Task: estimate the GGA-PBEsol result for tetragonal MgLi₂SiTe₄ [I-42m] (+2% uniaxial strain along [100], other dimensions held) (remark: without LO-TO splitting).
Answer: highest phonon wavenumber at q = 0 (without LO–TO splitting) 374 cm⁻¹

Q: What does HSE06+D3 give for rhombohedral H₄GeNCl₃ [R3]?
A: The unit-cell parameter a is 7.111 Å, the unit-cell parameter c is 11.28 Å, the ρ is 1.988 g/cm³, the mean nearest-neighbour distance is 1.587 Å, the minimum distance from Ge to its nearest neighbors is 2.352 Å and the longest Ge bond length in the first coordination shell is 2.352 Å.

Q: What does HSE06 give for CuAl2-type Ta₂Ni (+2% biaxial strain in the (100) plane, other dimensions held)?
A: The density of states within about 0.2 eV of the Fermi energy is 0.711 states/eV per atom, the energy relative to the unstrained structure is 19.29 meV per atom and the mean in-plane normal stress in the tension-positive convention is 9.576 GPa.

Task: estimate the PET-OMAD-S (machine-learned potential) result for Y2Se3 [C2/m].
Answer: mean atomic volume 27.7 A^3/atom

Q: What does r²SCAN give for tetragonal Pd₂PtAg [P4/mmm]?
A: The density of states within about 0.2 eV of the Fermi energy is 1.336 states/eV per atom and the average Fermi velocity is 2.666 10⁵ m/s.

Task: estimate the r²SCAN result for monoclinic In₃Ga₃Sb₂As₂P₂ [Cm] (remark: doubtful: the gap is so narrow that the bands may be inverted).
Answer: hole eff. mass (directional harmonic avg.) 0.086 mₑ

Q: What does SevenNet-0 (machine-learned potential) give for tetragonal LaNiSb₂ [P4/nmm] (+1% biaxial strain in the (110) plane)?
A: The energy relative to the unstrained structure is 1.515 meV per atom and the mean in-plane normal stress in the tension-positive convention is 0.983 GPa.

Task: estimate the r²SCAN result for monoclinic Mg₂Sb₂SeS₃I₂ [Cm].
Answer: average distance from Se to its 4 nearest neighbors 2.864 Å and average distance from S to its 4 nearest neighbors 2.677 Å

Task: estimate the GGA-PBEsol result for orthorhombic AlGe [Cmc2₁].
Answer: mean atomic volume 21.4 A^3/atom

Task: estimate the r²SCAN result for monoclinic In₂O₃ [C2/m].
Answer: mean atomic volume 12.2 A^3/atom
As measured, In2O3 (R-3c) has a volume of 12.61 Å³/atom (diffraction).

Task: estimate the r²SCAN result for Mg5ScPd3Zn3 [Imm2] (remark: without LO-TO splitting).
Answer: highest phonon wavenumber at q = 0 (without LO–TO splitting) 290 cm⁻¹

Q: What does r²SCAN give for epsilon-Ag3Sn [Pmmn] (-2% biaxial strain in the (001) plane)?
A: The mean atomic volume is 18.6 A^3/atom.
In the lab, unstrained Ag3Sn (Pmmn) shows a volume of 18.49 Å³/atom (diffraction).

Task: estimate the MS-B86bl result for trigonal Sr₃S₂Se [P-3m1].
Answer: mean atomic volume 29.6 A^3/atom

Q: What does r2SCAN-L give for cubic Ca₃Mg [Pm-3m]?
A: The density of states within about 0.2 eV of the Fermi energy is 1.124 states/eV per atom.

Task: estimate the r2SCAN+rVV10 result for trigonal ZrSn₂SSe₅ [P3m1] (remark: without LO-TO splitting).
Answer: highest phonon wavenumber at q = 0 (without LO–TO splitting) 308 cm⁻¹

Q: What does PET-OMAD-S (machine-learned potential) give for Cu3Si2 [R-3m] (+3.38% shear strain between [0001] and [1-100]) (remark: without LO-TO splitting)?
A: The highest phonon wavenumber at q = 0 (without LO–TO splitting) is 340 cm⁻¹.

Q: What does SevenNet-l3i5 (machine-learned potential) give for L12 CrNi3 [Pm-3m] (-2% uniaxial strain along [001])?
A: The energy relative to the unstrained structure is 2.122 meV per atom and the uniaxial stress (+ tensile, − compressive) is -3.020 GPa.

Q: What does optB86b-vdW give for trigonal RbCaSbBr₆ [P312] (remark: doubtful)?
A: The hole eff. mass (directional harmonic avg.) is 3.302 mₑ.

Q: What does r2SCAN+rVV10 give for rhombohedral MoV₂S₆ [R-3] (+2.4% uniaxial strain along [11-20])?
A: The density of states within about 0.2 eV of the Fermi energy is 0.615 states/eV per atom, the energy relative to the unstrained structure is 5.024 meV per atom and the uniaxial stress (+ tensile, − compressive) is 3.741 GPa.

Task: estimate the GGA-PBEsol result for trigonal BaTlO₆I [P312].
Answer: mean atomic volume 16.6 A^3/atom

Task: estimate the vdW-DF2 result for PbGe8Si3 [P3m1].
Answer: lowest q = 0 optical phonon frequency ν_opt (minus sign if imaginary) 30.30 cm⁻¹

Q: What does r2SCAN+D3(BJ) give for 1T-TiTe₂ [P-3m1] (+1% uniaxial strain along [1-100])?
A: The mean transverse strain ε_trans is -0.252 %.

Task: estimate the LDA result for cubic Ta₂MoPd [Fm-3m].
Answer: heat of formation -0.12 eV per atom

Q: What does HSE12 give for cubic Y₄AsN₃ [Pm-3m]?
A: The calculated band gap E_g is 0.47 eV.